{"compound": "Si5Ge3Sn2", "space_group": "R3m", "system": "at p = 2 GPa", "method": "PBEsol", "mean atomic volume [Å^3/atom]": 22.5}
{"compound": "lead arsenide Pb4As", "space_group": "I4/mmm", "method": "PBE+rVV10L", "mean atomic volume [Å^3/atom]": 29.0}
{"compound": "Mo-Ru compound Mo2Ru3", "space_group": "P-3m1", "method": "MACE-MPA-0 (machine-learned potential)", "mean atomic volume [Å^3/atom]": 14.7}
{"compound": "Si2N2O", "space_group": "Cmc21", "expt.": "volume 11.82 Å³/atom (diffraction)", "method": "PBEsol", "mean atomic volume [Å^3/atom]": 12.0}
{"compound": "AgBiCl4", "space_group": "C2/m", "method": "vdW-DF-C09", "mean atomic volume [Å^3/atom]": 26.3}
{"compound": "Ru3CN2", "space_group": "Amm2", "method": "PET-OMat-S (machine-learned potential)", "mean atomic volume [Å^3/atom]": 10.8}
{"compound": "2H-WTe2", "space_group": "P63/mmc", "method": "LDA", "mean atomic volume [Å^3/atom]": 24.2}
{"compound": "AlSbP2Br2", "space_group": "P2/m", "method": "PBEsol", "mean atomic volume [Å^3/atom]": 23.3}
{"compound": "strontium palladium arsenide SrPd2As2", "space_group": "I4/mmm", "system": "at p = 8 GPa", "method": "TPSS", "mean atomic volume [Å^3/atom]": 18.5}
{"compound": "yttrium scandium indium nitride YSc2InN4", "space_group": "I-4m2", "system": "+2% (001) biaxial strain", "method": "PBE", "mean atomic volume [Å^3/atom]": 13.1}
{"compound": "TiWCP", "space_group": "R3m", "method": "PBEsol", "mean atomic volume [Å^3/atom]": 12.4}
{"compound": "lead hafnium titanium oxide Pb2HfTiO6", "space_group": "Pmm2", "method": "SevenNet-0+D3(BJ) (machine-learned potential)", "mean atomic volume [Å^3/atom]": 13.6}
{"compound": "NiMn", "space_group": "R-3m", "system": "-3% biaxial strain in the (0001) plane", "expt.": "unstrained NiMn (P4/mmm): volume 11.89 Å³/atom (diffraction)", "method": "MACE-MPA-0 (machine-learned potential)", "mean atomic volume [Å^3/atom]": 10.9}
{"compound": "praseodymium oxide PrO2", "space_group": "Fm-3m", "expt.": "volume 13.08 Å³/atom (diffraction)", "method": "AM05", "mean atomic volume [Å^3/atom]": 15.1}
{"compound": "lead calcium hafnium oxide PbCaHf2O6", "space_group": "P4/mmm", "system": "at p = 1.5 GPa", "method": "PBEsol", "mean atomic volume [Å^3/atom]": 13.5}
{"compound": "K-Au compound K2Au3", "space_group": "Immm", "system": "+2.4% (001) biaxial strain", "expt.": "unstrained K2Au3 (Immm): volume 27.04 Å³/atom (diffraction)", "method": "PBEsol", "mean atomic volume [Å^3/atom]": 27.1}